KEr2CuSe4 (Cmcm): theory against experiment

Volume
- calculated, r²SCAN: 24.99 Å³/atom
- lab: 24.69 Å³/atom (diffraction)